First-principles data

Crystal; Symmetry; Case; Theory; Bulk modulus [GPa]; experiment
GaInN2; P-4m2, No. 115; -; DFT-PBEsol; 159; -
Al2MgO4; R3m, No. 160; -; SevenNet-0 (machine-learned potential); 177; Al2MgO4 (spinel, Fd-3m): bulk modulus 203.1 GPa (adiabatic)
Al2Bi3In; P3m1, No. 156; on the lattice of InAl2Sb3; DFT-PBEsol; 60; -
CoNi2Pt; Cmmm, No. 65; -; PET-OMat-S (machine-learned potential); 199; -
H6Na2Pt; Fm-3m, No. 225; -; DFT-PBEsol; 25; -
Sn2SSe; R-3m; on the lattice of Pb2SSe; DFT-PBE; 36; -
CdHg4S5; I-4m2, No. 119; -; Stillinger-Weber (force field); 67; -
O8Pt3Rh; P2/m, No. 10; -; MACE-MPA-0 (machine-learned potential); 172; -
HfO4Zr; I-4m2, No. 119; -; PET-OMat-S (machine-learned potential); 179; -
B4Hf3V; Pm, No. 6; -; PET-OMat-S (machine-learned potential); 198; -
zinc blende GaSb; F-43m, No. 216; -; DFT-PBE; 46; bulk modulus 57 GPa
Au5Bi; R32, No. 155; -; PW91; 128; -